Calculated properties

NbFeBi (F-43m) (keeping the NbFeSb lattice) was studied in PBEsol, where its bulk modulus equals 214 GPa.
Within MACE-MPA-0+D3(BJ) (machine-learned potential), Cs2Sn2Br3I3 (Pmmm) is found to have a bulk modulus of 20 GPa.
Within LDA+U, H2FeO2 (P-3m1) is found to have a bulk modulus of 74 GPa.
ScInN2 (P4/nmm) was studied in PBE, where its bulk modulus equals 177 GPa.
Within PET-OMat-S (machine-learned potential), InGa4P5 (R3m) is found to have a bulk modulus of 71 GPa.
Within PBE, CoTi (Pm-3m) is found to have a bulk modulus of 168 GPa. In the lab, it shows a bulk modulus of 154 GPa.
Within PBEsol, TiAs (Fm-3m) (keeping the ZrAs lattice) is found to have a bulk modulus of 60 GPa.
W4AlC3 (P63/mmc) was studied in PET-OMAD-S (machine-learned potential), where its bulk modulus equals 242 GPa.
Within PET-MAD-S 1.6+D3(BJ) (machine-learned potential), ZnSiN2 (R3m) is found to have a bulk modulus of 192 GPa.
Within GFN1-xTB (tight binding), SnSi4Ge5 (I-4) is found to have a bulk modulus of 76 GPa.
MgPtZn (Imma) was studied in SevenNet-l3i5 (machine-learned potential), where its bulk modulus equals 121 GPa.
Within PBEsol, GaAlSb2 (P3m1) is found to have a bulk modulus of 53 GPa.
Within MACE-MPA-0 (machine-learned potential), LiAgTa2O6 (R3) is found to have a bulk modulus of 112 GPa.
HfZr3CN3 (Amm2) was studied in PET-OMat-S (machine-learned potential), where its bulk modulus equals 235 GPa.
Within MACE-MPA-0 (machine-learned potential), Sr2TiNbO6 (P4/mmm) is found to have a bulk modulus of 168 GPa.
Co3Pd2Si10 (C2/m) was studied in MACE-MPA-0 (machine-learned potential), where its bulk modulus equals 173 GPa.
Pt3Ge (Pm-3m) (on the lattice of Pt3Sn) was studied in PBEsol, where its bulk modulus equals 162 GPa.
ScTi3N4 (Pm-3m) was studied in PET-OMAD-S (machine-learned potential), where its bulk modulus equals 244 GPa.
Au (Fm-3m) was studied in RPBE, where its bulk modulus equals 151 GPa. In the lab, it shows a bulk modulus of 173 GPa (fcc).
Ta4BC (I422) was studied in PET-OMAD-S (machine-learned potential), where its bulk modulus equals 258 GPa.
Within PBEsol, In3GaAs4 (Pmm2) is found to have a bulk modulus of 58 GPa.
cinnabar HgTe was studied in PBEsol, where its bulk modulus equals 32 GPa. In the lab, HgTe (zincblende, F-43m) shows a bulk modulus of 42.3 GPa.
Within optB88-vdW, ZnO (Fm-3m) (on the lattice of NiO) is found to have a bulk modulus of 287 GPa. Experiment gives unstrained ZnO (zincite, P63mc) a bulk modulus of 139.4 GPa (polycrystal, 298 K, adiabatic, 99% dense, ultrasonic interferometry).
Within PBEsol, BaPbNb2O6 (Fm-3m) is found to have a bulk modulus of 192 GPa.